DFT results

Calculations on Al3Ga2InN6 [P3m1] (-1.5% biaxial strain in the (0001) plane) with MS2 yield a theoretical lowest direct bandgap of 1.168 eV.
With B3PW91, we obtain for TlLi2Cl5 [I4mm] a theoretical lowest direct bandgap of 3.721 eV and a median of the energy distribution of optical transitions of 10.76 eV.
With GW (G0W0 from r2SCAN), we obtain for a sheet of ordered GeSe0.5Te0.5 (+3% uniaxial strain along a shortest lattice vector, other dimensions held) a theoretical lowest direct bandgap of 1.343 eV.
With HSE06+D3, we obtain for AuAgCl4 [C2/m] (+4.5% uniaxial strain along [001]) a theoretical lowest direct bandgap of 2.241 eV, a strain-induced change in total energy of 1.950 meV atom⁻¹ and a uniaxial normal stress (compression negative) of 0.524 GPa.
Calculations on C10H6Cl2N2S2 [P-1] (at 4 GPa) with DD-r2SCANH yield a theoretical lowest direct bandgap of 4.097 eV.
Calculations on Cd3Zn5S6Te2 [P3m1] (+1.6% biaxial strain in the (0001) plane, other dimensions held) with r2SCAN+D3(BJ)-ATM yield a theoretical lowest direct bandgap of 0.695 eV.
Calculations on MgCa5Te5S [Cm] (+1.5% biaxial strain in the (100) plane) with HSE12 yield a theoretical lowest direct bandgap of 3.045 eV.
Calculations on V2Ag3LiK2O8 [P-4] (+1% biaxial strain in the (001) plane) with HSE06 yield a theoretical lowest direct bandgap of 3.098 eV.
With HSE06, we obtain for GaNa3I4 [I4/mmm] (+3% uniaxial strain along [110], other dimensions held) a theoretical lowest direct bandgap of 2.844 eV, a strain-induced change in total energy of 2.456 meV atom⁻¹ and a uniaxial normal stress (compression negative) of 0.730 GPa.
Calculations on Ga4AlBAs6 [P3m1] with r2SCAN0 yield a theoretical lowest direct bandgap of 1.529 eV.
Calculations on CdCaC2O6 [R-3] (on the lattice of CaMgC2O6) with DD-r2SCANH yield a theoretical lowest direct bandgap of 9.196 eV.
Calculations on InBr [Pm-3m] with HSE06 yield a theoretical lowest direct bandgap of 1.624 eV and a hole effective mass (harmonic mean over directions) of 0.272 m_0. As measured, InBr (Cmcm) has a smallest direct gap of 2.33 eV (2 K, polarised reflection).
With N12-SX, we obtain for AsAl4B3N8 [P3m1] a theoretical lowest direct bandgap of 1.832 eV.
With GW (G0W0 from HSE06), we obtain for AuCdF5 [P-1] (-1.5% biaxial strain in the (001) plane) a theoretical lowest direct bandgap of 7.124 eV.
With HSE06+D3(BJ), we obtain for C2As2O6S2 [C2/c] (at 6 GPa) a theoretical lowest direct bandgap of 2.849 eV and a hole effective mass (harmonic mean over directions) of 0.800 m_0.
Calculations on RuN3O3I [P63mc] with rVV10 yield a theoretical lowest direct bandgap of 0.825 eV.
Calculations on CaSc2O4 [Fd-3m] with LDA yield a theoretical lowest direct bandgap of 3.909 eV.
With HSE06, we obtain for ZrBaN2 [P4/nmm] (+1.5% uniaxial strain along [001]) a theoretical lowest direct bandgap of 2.154 eV, a hole effective mass (harmonic mean over directions) of 0.531 m_0, a strain-induced change in total energy of 1.141 meV atom⁻¹ and a uniaxial normal stress (compression negative) of 1.387 GPa. In experiments on unstrained ZrBaN2 (P4/nmm), the smallest direct gap is 1.99 eV (298 K, diffuse reflectance).
With HSE06, we obtain for scheelite-type WCaO4 (+1% biaxial strain in the (100) plane) a theoretical lowest direct bandgap of 5.566 eV.
With PBEsol, we obtain for ordered Zr0.5Ti1.5Ni2InSb [C2] a theoretical lowest direct bandgap of 0.448 eV.
Calculations on WS2 [P-6m2] with HSE06+D3 yield a theoretical lowest direct bandgap of 2.365 eV. Experimentally, WS2 (phase not stated) has a smallest direct gap of 2.06 eV (77 K, A exciton transition energy, exciton binding not added).
With HSE06+D3(BJ), we obtain for ZrSe3 [P21/m] (+3% biaxial strain in the (001) plane, other dimensions held) a theoretical lowest direct bandgap of 1.593 eV.
With r²SCAN, we obtain for hexagonal Y2O3 [P-3m1] (-3.6% uniaxial strain along [1-100]) a theoretical lowest direct bandgap of 5.101 eV. When unstrained Y2O3 (Ia-3) is measured, the band gap is 5.6 eV (approximate value).
Calculations on GaMg2CuTe4 [I-42m] with HSE06 yield a theoretical lowest direct bandgap of 1.891 eV.